DFT results

Formula, Space group, System, experiment, Functional, Remark, Calculated electronic band gap [eV]
InGaAlP3, Cm, -, -, LDA, -, 0.91
KBiSn2O6, Amm2, +2% uniaxial strain along [010], -, HSE06@PBE, -, 2.45
Sn3Pb3SeS2Te3, Cm, -, -, GLLB-SC, -, 0.74
Hf3ZrO8, P-4m2, "-3% biaxial strain in the (001) plane, other dimensions held", -, GGA-PBE, -, 4.43
sinoite (disilicon dinitride oxide), -, -, -, HSE, -, 6.52
Ga2AlN3, P3m1, -, "Ga2AlN3 (alloy, P63mc): band gap 4.09 eV (film, photoluminescence peak)", GGA-PBE, -, 2.15
W2Re2SSe7, Pm, -, -, r2SCAN+D3(BJ), -, 0.00
MgGeN2, R3m, "+1.5% biaxial strain in the (0001) plane, other dimensions held", "MgGeN2 (Pna21): band gap 4.28 eV (film, optical transmittance)", GGA-PBEsol, doubtful: the gap is so narrow that the bands may be crossed or inverted, 0.04
Ba2PCl, R-3m, +1.6% uniaxial strain along [11-20], -, r²SCAN, -, 1.42
Ca2TiSnO6, Pmm2, -, -, GW (G0W0@PBE), -, 4.40
HgIn2As2Br2, C2, +2.25% shear strain between [001] and [010], -, GGA-PBE, -, 1.25
KLiTaNbO6, R3, -, -, GGA-PBEsol, -, 2.79
Ce2CoZrO6, Fm-3m, -, -, HSE, -, 0.00
PbGe3Si2N8, Pm, -3.6% uniaxial strain along [010], -, PBE0@PBE, -, 2.88
Sr2YInSe5, Cmc21, on the lattice of Ba2YInSe5, -, GGA-PBEsol, -, 1.15
lead metaantimonate (PbSb2O6), R-3m, at 1.5 GPa, "PbSb2O6 (P-31m) at ambient pressure: band gap 3.54 eV (powder, UV-vis diffuse reflectance)", r²SCAN, -, 3.01
HfTi3O8, Immm, -, -, PBE+U, -, 2.22
LiSb3O8, P21/c, at 9 GPa, -, mBJ, -, 3.08
AlB7N8, Fmm2, at 2 GPa, -, HSE, -, 4.92
tin dioxide (SnO2), Pbca, on the lattice of TiO2, unstrained SnO2 (P42/mnm): band gap 3.54 eV, GGA-PBEsol, -, 1.40
KLaTi2O6, Fm-3m, -, -, GW (G0W0@PBE), -, 3.15
Ni2Bi2S3Se3, R3, -, -, r²SCAN, -, 0.00
Hf2Ta2NbC5, R-3m, -2% biaxial strain in the (0001) plane, -, optB88-vdW, -, 0.00
NbTaAl6, Cmmm, -, -, WC, -, 0.00